Task: estimate the DFT (PBEsol) result for ZrTa₃Si₄ (Pmm2, no. 25) (at 6 gigapascals).
Answer: volume 15.4 Å³ per atom

In the lab, WSSe (P3m1) shows an optical gap of 1.84 eV (film, 1 layer, photoluminescence band centre).
Q: What does GW (G0W0 from PBE) give for WSSe (P-3m1, no. 164) (uniaxial strain ε = +1.5% along [11-20])?
A: The theoretical band gap is 1.12 eV.

Experiment gives Al3GaO6 (alloy, R-3c) a band gap of 7.88 eV (film, XPS energy-loss onset).
Task: estimate the HSE06@PBE result for Al₃GaO₆ (Cm, no. 8) (under biaxial strain of -4.5% in the (010) plane, other dimensions fixed).
Answer: theoretical band gap 6.56 eV

Task: estimate the r²SCAN+rVV10 result for HfTi₂NbN₄ (Pmm2, no. 25) (at 1.5 gigapascals).
Answer: density of states within about 0.2 eV of the Fermi level 0.383 states/eV per atom

Q: What does PET-MAD-S 1.6+D3(BJ) (machine-learned potential) give for Rb₂CsScF₆ (I4/m, no. 87) (+2.4% biaxial strain parallel to (110))?
A: The volume is 20.5 Å³ per atom.

Q: What does GFN1-xTB (tight binding) give for B8 AlP (+1% biaxial strain parallel to (0001)) (remark: without LO-TO splitting)?
A: The highest zone-center phonon is 275 cm⁻¹.

Q: What does PET-OMat-S (machine-learned potential) give for HfWZr2Si4 (Pm)?
A: The lowest optical phonon at the zone centre (negative if imaginary) is 111.2 cm⁻¹.

Q: What does r²SCAN+D3(BJ) give for WMoTe₄ (P2₁/m, no. 11) (uniaxial strain ε = -1.2% along [010])?
A: The density of states within about 0.4 eV of the Fermi level is 0.260 states/eV per atom, the energy relative to the unstrained cell is 0.969 meV/atom and the uniaxial stress, positive in tension is -1.029 GPa.

Q: What does DFT (PBEsol) give for InGaN₂ (Pmc2₁, no. 26) (uniaxial strain ε = +0.75% along [010])?
A: The volume is 13.3 Å³ per atom.

Task: estimate the DFT (PBEsol) result for CdZnO₂ (P3m1, no. 156).
Answer: lattice constant a 3.380 Å, lattice constant c 5.636 Å, density 6.247 g/cm³, mean distance to the nearest neighbour 2.018 Å, shortest distance from Cd to its first shell of neighbours 2.161 Å and longest distance from Cd to its first shell of neighbours 2.197 Å

Task: estimate the r²SCAN+D3(BJ)-ATM result for Ba₂BiNbO₆ (P4/mmm, no. 123) (at 2.5 gigapascals).
Answer: density of states within about 0.2 eV of the Fermi level 0.125 states/eV per atom

Q: What does r2SCAN meta-GGA give for AlIn₂GaAs₄ (P-42m, no. 111) (uniaxial strain ε = +1.6% along [001])?
A: The lowest optical phonon at the zone centre (negative if imaginary) is 56.90 cm⁻¹.